Computed values

Calculations on B2 MnNi (Pm3̄m, cubic) (ε_[001] = -2%, uniaxial) with PBEsol yield a crystallographic density Dx of 7.991 g/cm³, an average nearest-neighbour interatomic distance of 2.485 Å, a minimum first-shell coordination distance d_min of Mn of 2.485 Å, a longest center-to-vertex distance in the Mn coordination polyhedron of 2.485 Å and a mean ε_trans of 0.987 %.
With r²SCAN, we obtain for CIr₂Ni₄Sn₂ (P4/mmm, tetragonal) a crystallographic density Dx of 12.29 g/cm³, an average nearest-neighbour interatomic distance of 2.268 Å, an a of 3.927 Å, a lattice parameter c of 7.609 Å and a Sn-site bond length averaged over the 12 nearest neighbours of 2.749 Å.
Calculations on TaNi3 (Pm-3m) with r²SCAN yield a crystallographic density Dx of 12.19 g/cm³, an average nearest-neighbour interatomic distance of 2.581 Å, an a of 3.650 Å and a Ni-site bond length averaged over the 12 nearest neighbours of 2.581 Å.
Calculations on Pb4HgS3Se2 (I4/mmm) with r²SCAN yield a crystallographic density Dx of 7.814 g/cm³, an average nearest-neighbour interatomic distance of 2.746 Å, an a of 4.300 Å, a lattice parameter c of 29.51 Å and a Hg-site bond length averaged over the 6 nearest neighbours of 2.920 Å.
With r²SCAN, we obtain for AuGaO₂ (P6₃/mmc, hexagonal) a crystallographic density Dx of 10.26 g/cm³, an average nearest-neighbour interatomic distance of 2.023 Å, an a of 3.009 Å, a lattice parameter c of 12.33 Å and an Au-site bond length averaged over the 2 nearest neighbours of 2.092 Å.
With PBEsol, we obtain for cesium tetrafluoroaluminate (P4/mmm, tetragonal) a crystallographic density Dx of 4.374 g/cm³, an average nearest-neighbour interatomic distance of 2.006 Å, an a of 3.718 Å, a lattice parameter c of 6.479 Å and a Cs-site bond length averaged over the 8 nearest neighbours of 3.013 Å.
With PBEsol, we obtain for Br₅Li₂Ni (Cm, monoclinic) a crystallographic density Dx of 4.007 g/cm³, an average nearest-neighbour interatomic distance of 2.444 Å, an a of 9.992 Å, a lattice parameter b of 8.755 Å, a lattice parameter c of 5.258 Å and a β (conventional cell) of 121.7 deg.
With r²SCAN, we obtain for ordered Mg₀.₅Cd₀.₅Te (P4/mmm, tetragonal) a crystallographic density Dx of 5.944 g/cm³, an average nearest-neighbour interatomic distance of 3.013 Å, an a of 4.261 Å, a lattice parameter c of 6.031 Å and a Te-site bond length averaged over the 6 nearest neighbours of 3.014 Å.
Calculations on Al₃Co₂Ir₂Pt (Pmm2, orthorhombic) with PBEsol yield a crystallographic density Dx of 12.45 g/cm³, an average nearest-neighbour interatomic distance of 2.478 Å, an a of 2.887 Å, a lattice parameter b of 4.255 Å, a lattice parameter c of 8.453 Å and an Ir-site bond length averaged over the 12 nearest neighbours of 2.712 Å.
Calculations on C₁₂H₁₀P₂Te₂ (P1, triclinic) with HSE06+D3 yield a crystallographic density Dx of 2.151 g/cm³, an average nearest-neighbour interatomic distance of 1.298 Å, an a of 4.758 Å, a lattice parameter b of 9.014 Å, a lattice parameter c of 9.831 Å and a first-shell ⟨d⟩ at the P site of 1.542 Å.
Calculations on Hf₂LuNbO₈ (I4̄m2, tetragonal) with HSE06 yield a crystallographic density Dx of 7.847 g/cm³, an average nearest-neighbour interatomic distance of 1.960 Å, an a of 6.837 Å, a lattice parameter c of 6.817 Å and a Lu-site bond length averaged over the 4 nearest neighbours of 2.061 Å.
With r2SCAN+D3(BJ), we obtain for Bi₂InTe₄ (R3m, rhombohedral) (R3m site ordering, fraction of unlike pairs = 30%) a crystallographic density Dx of 7.427 g/cm³, an average nearest-neighbour interatomic distance of 3.059 Å, an a of 4.362 Å and a lattice parameter c of 84.93 Å.
With r2SCAN+D3(BJ), we obtain for C₁₈H₁₂AuS₁₂ (P1̄, triclinic) a crystallographic density Dx of 2.460 g/cm³, an average nearest-neighbour interatomic distance of 1.375 Å, an a of 6.374 Å, a lattice parameter b of 7.339 Å, a lattice parameter c of 12.11 Å and an Au-site bond length averaged over the 4 nearest neighbours of 2.359 Å. In experiments on it, a = 6.413, b = 7.551, c = 12.154 Å (synchrotron X-ray powder diffraction, on the paper's own axes).
With r²SCAN, we obtain for In2AlPN4 (Pm) a crystallographic density Dx of 5.142 g/cm³, an average nearest-neighbour interatomic distance of 1.820 Å, an a of 5.028 Å, a lattice parameter b of 3.059 Å, a lattice parameter c of 7.562 Å and a β (conventional cell) of 107.4 deg.
With r²SCAN, we obtain for SbTa₅ (Cmmm, orthorhombic) a crystallographic density Dx of 15.44 g/cm³, an average nearest-neighbour interatomic distance of 2.856 Å, an a of 4.585 Å, a lattice parameter b of 13.61 Å, a lattice parameter c of 3.538 Å and a d_min(Ta–any atom) of 2.835 Å.
Calculations on Co5Al4 (I4/mmm) with r²SCAN yield a crystallographic density Dx of 6.056 g/cm³, an average nearest-neighbour interatomic distance of 2.449 Å, an a of 7.667 Å, a lattice parameter c of 3.756 Å and an Al-site bond length averaged over the 12 nearest neighbours of 2.634 Å.
With HSE06, we obtain for ordered Cs₁.₅Rb₀.₅Se (Ibam, orthorhombic) a crystallographic density Dx of 3.652 g/cm³, an average nearest-neighbour interatomic distance of 3.582 Å, an a of 8.361 Å, a lattice parameter b of 16.72 Å and a lattice parameter c of 8.356 Å.
With r²SCAN, we obtain for Sc5AsBi4 (Immm) a crystallographic density Dx of 7.300 g/cm³, an average nearest-neighbour interatomic distance of 2.910 Å, an a of 4.144 Å, a lattice parameter b of 5.931 Å, a lattice parameter c of 21.02 Å and an As-site bond length averaged over the 6 nearest neighbours of 2.846 Å.
Calculations on Hg₂P₄SiSn (Ama2, orthorhombic) with r²SCAN yield a crystallographic density Dx of 5.964 g/cm³, an average nearest-neighbour interatomic distance of 2.346 Å, an a of 8.191 Å, a lattice parameter b of 8.165 Å and a lattice parameter c of 11.19 Å.
With PBEsol, we obtain for MgNi6Ga (P4/mmm) a crystallographic density Dx of 8.189 g/cm³, an average nearest-neighbour interatomic distance of 2.488 Å, an a of 3.571 Å, a lattice parameter c of 7.094 Å and a Ni-site bond length averaged over the 12 nearest neighbours of 2.520 Å.
With PBEsol, we obtain for Co₅Cr (Amm2, orthorhombic) (remark: doubtful) a crystallographic density Dx of 9.371 g/cm³, an average nearest-neighbour interatomic distance of 2.415 Å, an a of 3.921 Å, a lattice parameter b of 2.456 Å, a lattice parameter c of 12.76 Å and a d_min(Co–any atom) of 2.410 Å.
Calculations on LiRhSi2 (P21/m) with PBEsol yield a crystallographic density Dx of 4.922 g/cm³, an average nearest-neighbour interatomic distance of 2.488 Å, an a of 2.985 Å, a lattice parameter b of 4.067 Å, a lattice parameter c of 9.328 Å and a β (conventional cell) of 98.43 deg.
With r2SCAN+rVV10, we obtain for Mo₂PtTe₈V (P2/m, monoclinic) a crystallographic density Dx of 7.584 g/cm³, an average nearest-neighbour interatomic distance of 2.722 Å, an a of 6.377 Å, a lattice parameter b of 3.674 Å, a lattice parameter c of 13.63 Å and a β (conventional cell) of 90.31 deg.
With PBEsol, we obtain for Au₃CuIn₂ (P3m1, trigonal) a crystallographic density Dx of 13.51 g/cm³, an average nearest-neighbour interatomic distance of 2.737 Å, an a of 3.158 Å, a lattice parameter c of 12.58 Å and a Cu-site bond length averaged over the 6 nearest neighbours of 2.646 Å.
Calculations on C34H54Se2 (P-1) with HSE06+D3 yield a crystallographic density Dx of 1.371 g/cm³, an average nearest-neighbour interatomic distance of 1.130 Å, an a of 4.092 Å, a lattice parameter b of 6.084 Å, a lattice parameter c of 30.64 Å and a Se-site bond length averaged over the 2 nearest neighbours of 1.881 Å.
With r²SCAN, we obtain for BiCdGaTe (R3m, rhombohedral) a crystallographic density Dx of 6.412 g/cm³, an average nearest-neighbour interatomic distance of 2.743 Å, an a of 4.540 Å, a lattice parameter c of 22.58 Å and a Bi-site bond length averaged over the 4 nearest neighbours of 2.791 Å.
With HSE06, we obtain for Pb₅S₆Sn (C2/m, monoclinic) a crystallographic density Dx of 7.106 g/cm³, an average nearest-neighbour interatomic distance of 2.946 Å, an a of 7.278 Å, a lattice parameter b of 12.61 Å, a lattice parameter c of 7.278 Å and a β (conventional cell) of 109.5 deg.
Calculations on Mn₂Ta₅ (C2/m, monoclinic) with r²SCAN yield a crystallographic density Dx of 15.16 g/cm³, an average nearest-neighbour interatomic distance of 2.663 Å, an a of 10.20 Å, a lattice parameter b of 3.111 Å, a lattice parameter c of 7.090 Å and a β (conventional cell) of 98.88 deg.
With r²SCAN, we obtain for Ni₂SiY₂ (Immm, orthorhombic) a crystallographic density Dx of 6.042 g/cm³, an average nearest-neighbour interatomic distance of 2.596 Å, an a of 4.014 Å, a lattice parameter b of 5.208 Å, a lattice parameter c of 8.501 Å and a Si-site bond length averaged over the 4 nearest neighbours of 2.389 Å.
With r2SCAN+D3(BJ), we obtain for GePdTe₄ (P2/m, monoclinic) a crystallographic density Dx of 7.217 g/cm³, an average nearest-neighbour interatomic distance of 2.717 Å, an a of 6.433 Å, a lattice parameter b of 4.023 Å, a lattice parameter c of 6.740 Å and a β (conventional cell) of 114.6 deg.
Calculations on Co2Ag (I4/mmm) with PBEsol yield a crystallographic density Dx of 9.934 g/cm³, an average nearest-neighbour interatomic distance of 2.442 Å, an a of 2.664 Å, a lattice parameter c of 10.64 Å and a Co-site bond length averaged over the 12 nearest neighbours of 2.574 Å.
With HSE06+D3, we obtain for C₆H₄Se₄ (P2₁/c, monoclinic) a crystallographic density Dx of 2.889 g/cm³, an average nearest-neighbour interatomic distance of 1.346 Å, an a of 14.29 Å, a lattice parameter b of 4.238 Å, a lattice parameter c of 18.47 Å and a β (conventional cell) of 126.3 deg.